## titania(B) (C2/m), uniaxially strained by +1.2% along [010]
DFT-PBEsol results
directionally averaged hole effective mass (harmonic mean): 3.520 m_e
experimental value: unstrained TiO2 (anatase, I41/amd): hole mass = 0.8 m_e (298 K)

## hexagonal Mo₃WSe₈ (P6̄m2), uniaxially strained by -0.5% along [11̄00]
HSE06@PBE results
theoretical lowest direct band-gap energy E_dir: 2.011 eV

## hexagonal MoTiN₂ (P6̄m2)
DFT-PBEsol results
atomic volume: 11 Å³ per atom

## CdI2-type cobalt dibromide, NSP calculation
DFT (LDA) results
atomic volume: 19 Å³ per atom

## HgTe (P3221), +0.5% biaxial strain in the (0001) plane
GW (G0W0@PBE) results
theoretical lowest direct band-gap energy E_dir: 1.303 eV
experimental value: unstrained HgTe (zincblende, F-43m): band gap = 0.0 eV (298 K, zero-gap, direct)

## GaInSe₂, atomically thin sheet
DFT-HSE06 results
theoretical lowest direct band-gap energy E_dir: 2.314 eV

## KSrVO4 (Pnma), +1.5% biaxial strain in the (100) plane
rSCAN results
directionally averaged hole effective mass (harmonic mean): 2.440 m_e

## niobium metal (Nb), under 10 GPa
DFT-PBE results
atomic volume: 17 Å³ per atom
experimental value: Nb (Im-3m) at ambient pressure: volume = 18.07 Å³/atom (diffraction)

## Mn2AsP2 (P63/mmc)
rev-vdW-DF2 results
mean density of states in a window of roughly ±0.2 eV centred on EF: 0.732 states/eV per atom

## Sn3S2Se4 (Cm)
PET-OMat-S+D3(BJ) (machine-learned potential) results
ΔHf: -0.4 eV/atom

## tetragonal CuNiRh (I4mm), +2% (001) biaxial strain
DFT-PBE results
atomic volume: 13 Å³ per atom

## rock-salt hafnium mononitride
DFT-r2SCAN results
atomic volume: 12 Å³ per atom
experimental value: volume = 11.53 Å³/atom (diffraction)

## trigonal Zn₂HgSeTe₂ (P3m1), -3.6% (0001) biaxial strain
DFT-PBEsol results
unit cell dimension a: 4.137 Å
unit-cell parameter c: 10.87 Å
density: 6.856 g cm⁻³
nearest-neighbor distance averaged over all atoms: 2.550 Å
shortest Te–X distance (X in the first shell): 2.582 Å
distance from tellurium to the furthest atom in its first coordination sphere: 2.752 Å

## B2 GaIr
DFT-PBEsol results
remark: without LO-TO splitting
highest Γ-point phonon frequency: 183 cm-1

## hexagonal Sn₃WTe₈ (P6̄m2)
DFT-HSE06 results
theoretical Eg: 0.0 eV

## indium monotelluride (InTe), atomically thin sheet, under an in-plane biaxial strain of -1%
DFT (LDA) results
strain energy: 1.581 meV per atom
average in-plane stress σ2D (+ tensile, − compressive): -0.660 N/m

## NbFeSb (F-43m)
PBEsol+U results
remark: without LO-TO splitting
highest Γ-point phonon frequency: 266 cm-1

## monoclinic NiCo₄Rh (Cm)
DFT-PBE results
unit cell dimension a: 9.278 Å
b: 2.570 Å
unit-cell parameter c: 6.008 Å
density: 9.532 g cm⁻³
nearest-neighbor distance averaged over all atoms: 2.476 Å
angle between the a and c axes of the conventional cell: 104.9 deg

## tetragonal Ti₂SnPb₃O₉ (P4/mmm)
DFT-PBEsol results
average electron effective mass: 0.69 m_e

## orthorhombic VHf₂IrO₈ (Cmm2)
MACE-MPA-0 (machine-learned potential) results
remark: without LO-TO splitting
highest Γ-point phonon frequency: 705 cm-1

## tetragonal MnCaSO₂ (P4/mmm), under 6 GPa
revTPSS results
theoretical Eg: 0.0 eV

## MoSnSe₄, atomically thin sheet
DFT-PBE results
work function: 5.3 eV

## trigonal WSSe (P3̄m1), -1% (0001) biaxial strain
PBE+D3(BJ) results
remark: doubtful: the gap is so narrow that the bands may be inverted
average electron effective mass: 0.63 m_e

## cubic CoBe (Pm3̄m)
DFT-PBEsol results
mean density of states in a window of roughly ±0.2 eV centred on EF: 0.938 states/eV per atom
mean magnitude of the group velocity on the Fermi surface: 3.543 10⁵ m/s
spin polarization ratio near the Fermi energy: -47.73 %
max. atomic spin moment ms: 0.352 Bohr magnetons
directionally averaged bare plasma frequency: 7.102 eV
mean ρ0 × λ over crystal directions: 4.760 10⁻¹⁶ Ω m²